GFN1-xTB (tight binding) gives TaPt7 (C2/m) (remark: without LO-TO splitting) an ω_max(Γ) of 164 1/cm.
MACE-MPA-0 (machine-learned potential) gives BaBi2O6 (P-31m, No. 162) a bulk modulus B0 of 61 GPa.
DFT (r2SCAN) gives Mg3P2O8 (Cmce, No. 64) ((001)-plane biaxial strain: -1%) a strain energy per atom of 1.946 meV per atom and an average of the two in-plane principal stresses (tension taken as positive) of -2.797 GPa.
PET-MAD-S 1.6 (machine-learned potential) predicts that brannerite cadmium metavanadate has a cell volume per atom of 12 Å^3/atom. As measured, CdV2O6 (C2/m) has a volume of 12.01 Å³/atom (diffraction).